InGa4N5 (R3m) (+4.5% shear strain between [11-20] and [1-100]) was studied in DFT (PBE), where its average nearest-neighbour interatomic distance equals 1.976 angstrom, its minimum first-shell distance around Ga equals 1.939 angstrom and its longest Ga bond length in the first coordination shell equals 2.023 angstrom.

Experimentally, Co0.75Mn0.25 (alloy, Fm-3m) has an ordered moment of 0.6 μB (for Co, average moment). MnCo3 (No. 10) was studied in WC, where its DOS within ~0.2 eV of E_F equals 1.161 states/eV per atom, its mean magnitude of the group velocity on the Fermi surface equals 2.461 10⁵ m/s, its spin polarization near the Fermi level equals -51.07 % and its maximum atom-resolved spin moment equals 2.948 μ_B.

Within MACE-MPA-0 (machine-learned potential), HfZrO4 (P-4m2) (-1% biaxial strain in the (001) plane) is found to have an energy difference ΔE with respect to the unstrained lattice of 3.947 meV/atom and a half-trace of the in-plane stress tensor (compression negative) of -5.558 GPa.

Within DFT (PBE), ZrWC2 (P4/mmm) (on the lattice of ZrTaC2) is found to have a N(E_F) of 0.389 states/eV per atom and a mean magnitude of the group velocity on the Fermi surface of 7.001 10⁵ m/s.

VW3CN3 (P3m1) was studied in DFT (PBE), where its formation energy from the elements equals -0.50 eV atom⁻¹.

La3YO6 (P3m1) (-3% uniaxial strain along [1-100]) was studied in MACE-MPA-0 (machine-learned potential), where its energy difference ΔE with respect to the unstrained lattice equals 1.770 meV/atom and its applied uniaxial stress (σ > 0 for tension) equals -1.627 GPa.

Within r2SCAN meta-GGA, Ge2SiC (P3m1) (+3% biaxial strain in the (0001) plane) (remark: doubtful) is found to have a DOS within ~0.2 eV of E_F of 0.082 states/eV per atom.

Experimentally, Pd (Fm-3m) has a shear modulus of 43.44 GPa (fcc (A1)), a Young's modulus of 121 GPa, a C11 of 234.1 GPa and a C12 of 176 GPa (single crystal, 300 K). Pd was studied in revTPSS, where its DOS within ~0.2 eV of E_F equals 2.093 states/eV per atom, its mean magnitude of the group velocity on the Fermi surface equals 2.956 10⁵ m/s, its Voigt–Reuss–Hill shear modulus equals 55.00 GPa, its Hill-averaged Young's modulus equals 151.6 GPa, its elastic stiffness c11 equals 246.9 GPa and its elastic stiffness c12 equals 187.9 GPa.

Within DFT (PBEsol), HfZr3O8 (No. 38) (+1% strain applied along the [100] axis) is found to have an energy difference ΔE with respect to the unstrained lattice of 0.784 meV/atom and an applied uniaxial stress (σ > 0 for tension) of 2.397 GPa.

Within DFT (PBEsol), TiNiSi4 (P2/c) (at 5 GPa) is found to have a DOS within ~0.4 eV of E_F of 0.344 states/eV per atom.

MnS (No. 194) (keeping the NiS lattice) was studied in DFT (PBEsol), where its total magnetic moment per atom equals 1.03 μ_B/atom.

Experiment gives unstrained Al2Te3 (hexagonal, P63mc) a band gap of 2.3 eV. Within LAK, Al2Te3 (No. 146) (under +4.5% shear between [1-100] and [0001]) is found to have a calculated E_g of 1.21 eV.

Measurements on Ba3MnNb2O9 (P-3m1) find an ordered moment of 4.91 μB (for Mn, 1.5 K, neutron powder diffraction). Within PBE+U, Ba3MnNb2O9 (P-3m1) is found to have a maximum atom-resolved spin moment of 4.590 μ_B.

Mg3ZnO4 (No. 139) was studied in rigid-ion Morse (force field), where its energy relative to the ordered P4/mmm structure equals -0.018 meV/atom.

Within DFT (PBE), InNbC2 (No. 186) (-4.5% biaxial strain parallel to (0001)) is found to have a calculated direct band gap of 1.188 eV.

Within DFT (PBE), In4Al2P5As (No. 6) (keeping the In4Ga2P5As lattice) is found to have an average nearest-neighbour interatomic distance of 2.479 angstrom and an average Al-site bond length (4 nearest neighbors) of 2.427 angstrom.

Pb3Se2Te (No. 71) (-0.8% strain applied along the [010] axis) was studied in GFN1-xTB (tight binding), where its volume equals 27.1 Å^3/atom.

Within r2SCAN meta-GGA, Zr4AgCu (No. 12) ([010] axis strained by +2.25%, remaining dimensions unchanged) is found to have a DOS within ~0.2 eV of E_F of 0.612 states/eV per atom, an energy difference ΔE with respect to the unstrained lattice of 5.159 meV/atom and an applied uniaxial stress (σ > 0 for tension) of 3.624 GPa.

Within DFT-LDA, LaCuTi2O6 (No. 123) is found to have a volume of 11.1 Å^3/atom.

Within PET-OMat-S (machine-learned potential), CaCd2P2 (No. 164) (+2% biaxial strain in (0001), no Poisson relaxation) is found to have an energy difference ΔE with respect to the unstrained lattice of 8.210 meV/atom and a half-trace of the in-plane stress tensor (compression negative) of 2.748 GPa.

HfTi3N4 (C2/m) (-3% biaxial strain in the (100) plane) was studied in GFN1-xTB (tight binding), where its volume equals 9.0 Å^3/atom.

γ-TiAl (No. 123) was studied in PET-OMAD-S (machine-learned potential), where its volume equals 15.8 Å^3/atom.

Within DFT (PBEsol), LaSi6 (No. 125) (keeping the LaAl6 lattice) is found to have a DOS within ~0.4 eV of E_F of 0.518 states/eV per atom.

MoReTe4 (No. 187) was studied in rev-vdW-DF2, where its volume equals 25.5 Å^3/atom.